DFT (r2SCAN) gives Mn$_{7}$S$_{2}$Te$_{5}$ (R3m) a max. atomic spin moment m$_{s}$ of 4.529 Bohr magnetons.
AM05 gives TiCo$_{6}$Al$_{5}$ (Cmmm) (remark: doubtful: it includes the strain energy of another functional's geometry) a heat of formation of -0.63 eV atom⁻¹.
rev-vdW-DF2 predicts that orpiment (As2S3) (P21/c) has a mean atomic volume of 22.7 Å3/atom. In experiments on it, the volume is 23.38 Å³/atom (diffraction).
DFT-PBEsol gives KBiSn$_{2}$O$_{6}$ (R3) (lattice parameters set to KBiTi$_{2}$O$_{6}$ values) a median energy of optical excitations of 7.410 eV.
rMS-RPBEl gives enargite Cu$_{3}$AsS$_{4}$ (remark: doubtful: it includes the strain energy of another functional's geometry) a heat of formation of -0.07 eV atom⁻¹. Measurements on it find a formation enthalpy of -172.2 kJ/mol (powder, 298 K, EMF).
HSE06+D3(BJ) gives CH$_{7}$P$_{7}$O$_{4}$ (Pc) (at 4.5 GPa) a calculated E$_{g}$ (direct) of 1.954 eV.
DFT (r2SCAN) predicts that MnPd$_{8}$ (I4/mmm) ((110)-plane biaxial strain: -1%) has a mean atomic volume of 14.8 Å3/atom.
DFT (r2SCAN) predicts that delta-Pd$_{2}$Al$_{3}$ (P-3m1) (under +2.25% shear between [0001] and [11-20]) has a mean NN distance of 2.529 Å, a shortest Pd nearest-neighbour distance of 2.521 Å and a longest Pd bond length in the first coordination shell of 2.938 Å.
PET-OMat-S+D3(BJ) (machine-learned potential) predicts that C$_{2}$H$_{6}$Zn (P2$_{1}$/c) (at 2 GPa) (remark: without LO-TO splitting) has an ω$_{max}$(Γ) of 3082 cm⁻¹.
DFT-PBEsol predicts that Ti$_{2}$CrIr$_{2}$CuGa$_{2}$ (P-4m2) (uniaxial ε_[100] = +1.5%, ε$_{⊥}$ = 0) has a magnetic moment of 0.15 μB/atom.
hybrid DFT (HSE06) predicts that Sc$_{6}$MoO$_{12}$ (R-3) has a C$_{33}$ of 325.4 GPa, a C$_{44}$ of 100.7 GPa, a Poisson's ratio from the Hill-averaged bulk and shear moduli of 0.304, an isotropic aggregate V$_{P}$ of 8.157 km s⁻¹, an aggregate shear-wave velocity V$_{S}$ of 4.331 km s⁻¹ and a Debye characteristic temperature from elastic data of 643.1 K.
DFT (r2SCAN) predicts that Mn$_{2}$Ru$_{5}$Co (P3m1) has a mean atomic volume of 13.5 Å3/atom.
MVS predicts that BaCaRuBO$_{6}$ (F-43m) (remark: not the ground state) has a magnetic moment of 0.30 μB/atom.
hybrid DFT (HSE06) predicts that SrCu$_{2}$GeS$_{4}$ (I-42m) (lattice parameters set to CaCu$_{2}$GeS$_{4}$ values) has a calculated E$_{g}$ (direct) of 2.762 eV and a median energy of optical excitations of 6.955 eV.
DFT-PBEsol predicts that ScHf$_{5}$N$_{4}$ (C2/m) has a mean atomic volume of 13.6 Å3/atom.
DFT (LDA) predicts that NbCo$_{2}$NiSi$_{5}$ (P3m1) has a D(E) averaged from about 0.2 eV below to about 0.2 eV above E$_{F}$ of 0.243 states/eV per atom.
DFT-PBEsol predicts that Ir$_{5}$Mn (Pm) (at 4 GPa) has a D(E) averaged from about 0.2 eV below to about 0.2 eV above E$_{F}$ of 1.061 states/eV per atom, a DOS spin polarization near E$_{F}$ of 21.03 % and a max. atomic spin moment m$_{s}$ of 1.855 Bohr magnetons.
PBEsol+D3(BJ) predicts that B3 beryllium telluride (under +2.25% shear between [110] and [001]) has a calculated VBM–CBM gap of 2.85 eV. As measured, unstrained BeTe (F-43m) has a band gap of 2.8 eV.
hybrid DFT (HSE06) gives Sr3Mg3In2Ga (P-62m) a mean atomic volume of 29.9 Å3/atom.
OFR2 gives TaWMoN$_{3}$ (R3) (+0.75% strain applied along the [0001] axis) a D(E) averaged from about 0.4 eV below to about 0.4 eV above E$_{F}$ of 0.432 states/eV per atom.
SCAN gives Nb$_{3}$Co$_{2}$NiSi$_{3}$ (P3m1) a D(E) averaged from about 0.2 eV below to about 0.2 eV above E$_{F}$ of 0.339 states/eV per atom.
rigid-ion Morse (force field) predicts that ordered Mg$_{0.5}$Zn$_{0.5}$O (C2/m) has a mean atomic volume of 9.3 Å3/atom.
rev-vdW-DF2 gives Cu$_{2}$Se$_{3}$ (Cmcm) an optical reflectance for 589 nm light of 40.92 %, a refractive index at 589 nm of 2.075, an optical extinction coefficient at a wavelength of 589 nm of 2.143, a refractive index at 193 nm of 1.752 and an optical extinction coefficient at a wavelength of 193 nm of 1.758.
v2-sregTM gives Hf$_{2}$IrAl$_{5}$ (C2/m) (lattice parameters set to Ti$_{2}$IrAl$_{5}$ values) a D(E) averaged from about 0.2 eV below to about 0.2 eV above E$_{F}$ of 0.413 states/eV per atom.
DFT-PBEsol gives Mg$_{2}$ZrSiO$_{6}$ (R3) a mean atomic volume of 10.0 Å3/atom.
LAK gives PtPd$_{2}$Tl (P4/mmm) a mean atomic volume of 18.1 Å3/atom.
LAK gives Pb2SnHgTe4 (Cmmm, #65) (remark: doubtful: it includes the strain energy of another functional's geometry) a heat of formation of -0.20 eV atom⁻¹.
HSE06+BSE predicts that ScGaNb$_{2}$O$_{8}$ (P-1) has an E$_{b}$ (lowest direct exciton) of 0.499 eV, a lowest bright exciton energy of 4.434 eV and a 589 nm refractive index with excitonic contributions included of 2.331.
hybrid DFT (HSE06) gives Mg$_{2}$Ni$_{2}$Si$_{3}$ (C2/m) (remark: doubtful: it includes the strain energy of another functional's geometry) a heat of formation of -0.37 eV atom⁻¹.
r²SCAN+D3(BJ) predicts that C20H12Cl2N4O4 (Cc) has a mean atomic volume of 10.4 Å3/atom.
MACE-MPA-0 (machine-learned potential) gives PtIr$_{3}$Al$_{4}$ (Im-3m) (remark: doubtful: the cell is unstable against strain in DFT) a Hill-averaged shear modulus G$_{H}$ of 53.48 GPa, a Young's modulus E in the Hill approximation of 149.4 GPa, a C$_{11}$ of 262.9 GPa, a C$_{12}$ of 229.5 GPa, a C$_{44}$ of 110.4 GPa and a Poisson's ratio from the Hill-averaged bulk and shear moduli of 0.397.
HSE12s gives AlBN$_{2}$ (P-6m2) a calculated E$_{g}$ (direct) of 3.898 eV.